First-principles data

compound & symmetry & system & functional & remark & result & experimental value \\
\hline
Zn5Mg3S7Se & P3m1, #156 & - & MACE-MPA-0 (machine-learned potential) & - & atomic volume 21.8 Å3/atom & - \\
MoSeTe & - & nanosheet, strained +2% along both in-plane axes & HSE06@PBE & doubtful & EA 3.96 eV & - \\
wurtzite magnesium selenide & P63mc, #186 & - & PW91 & - & atomic volume 27.4 Å3/atom & - \\
barium disilicide & P6/mmm, #191 & - & SevenNet-0 (machine-learned potential) & - & atomic volume 25.7 Å3/atom & volume = 26.87 Å³/atom (diffraction) \\
ZrSiO4 & Cmmm & - & rigid-ion Morse (force field) & doubtful: it relaxed to a cell whose proportions differ from the given one's by over 8% & K0 286 GPa & ZrSiO4 (zircon, I41/amd): bulk modulus = 223.9 GPa (298 K, adiabatic) \\
SnTeSe & Cm & - & r2SCAN+rVV10 & - & near-Fermi-level density of states (DOS, window half-width ≈ 0.4 eV) 0.324 states/eV per atom & - \\
ZrGeSiO6 & P2, #3 & - & r2SCAN & - & atomic volume 18.2 Å3/atom & - \\
In3P2As & P3m1, #156 & - & PET-OMat-S (machine-learned potential) & without LO-TO splitting & top zone-centre optical mode 307 cm-1 & - \\
nickel oxide & - & nanosheet & PBEsol & - & electron work function 5.01 eV & - \\
Zn2Sc & P6/mmm, #191 & pressurized to 3 GPa & r2SCAN & - & lowest zone-center optical phonon frequency (negative if imaginary) 122.1 cm-1 & - \\
Al2PtTi & Pmn21, #31 & lattice parameters set to TiNiAl2 values & PBEsol & - & mean NN distance 2.601 Å; mean distance between the platinum site and the 12 closest atoms 2.700 Å & - \\
Zn4Te3S & P-43m, #215 & - & PBEsol & doubtful & ε(0) 11.4 & - \\
Sn2Cd2C3 & R3m, #160 & - & r2SCAN+rVV10 & - & near-Fermi-level density of states (DOS, window half-width ≈ 0.2 eV) 0.199 states/eV per atom & - \\
BiCuTe2 & R3m, #160 & pressurized to 3 GPa & PBE & - & atomic volume 30.8 Å3/atom & - \\
InMn2NaS4 & I-42m, #121 & - & optB88-vdW & - & net magnetic moment μ 0.00 μ_B/atom & - \\
Cd2SeTe & P-6m2, #187 & pressurized to 3 GPa & PBE & - & a 4.117 Å; unit-cell edge length c 6.828 Å; density 7.149 g/cm³; mean NN distance 2.901 Å; shortest Te–neighbor distance in the first coordination shell 2.980 Å; longest Te bond length in the first coordination shell 2.980 Å & - \\
MoWO6 & P4cc, #103 & ε_biax = -1% in the (100) plane & PBEsol & - & elastic strain energy 1.451 meV atom⁻¹; avg. in-plane stress (+ = tension) -1.761 GPa & - \\
Ta2RuTiPb4O12 & I4/mmm, #139 & - & PBE+U & - & near-Fermi-level density of states (DOS, window half-width ≈ 0.4 eV) 0.086 states/eV per atom & - \\
gold(I) iodide & P63mc, #186 & - & LDA & without LO-TO splitting & top zone-centre optical mode 137 cm-1 & - \\
Ga2Tl2SSe3 & P3m1, #156 & pressurized to 1 GPa & LDA & - & calculated energy band gap 0.00 eV & - \\
CsCl-type OsTi & - & - & PBEsol & - & K0 270 GPa & - \\
Al2Ga4P3As3 & P3m1, #156 & lattice parameters set to In4Al2P3As3 values & PBEsol0 & - & calculated energy band gap 1.27 eV & - \\
Co5Ag6Al & P3m1 & - & PBE & - & net magnetic moment μ 0.73 μ_B/atom & - \\
magnesium germanium nitride & P3m1, #156 & ε_biax = -0.8% in the (0001) plane & PET-MAD-S 1.6 (machine-learned potential) & - & atomic volume 11.8 Å3/atom & - \\